Na2SnGe2O6(OH)2 (P-1): calculated and measured properties

Density
- calculated, DFT (r2SCAN): 4.15 g/cm³
- measured: 4.24 g/cm³ (single crystal, X-ray density)

Volume
- calculated, DFT (r2SCAN): 11.74 Å³/atom
- measured: 11.45 Å³/atom (diffraction)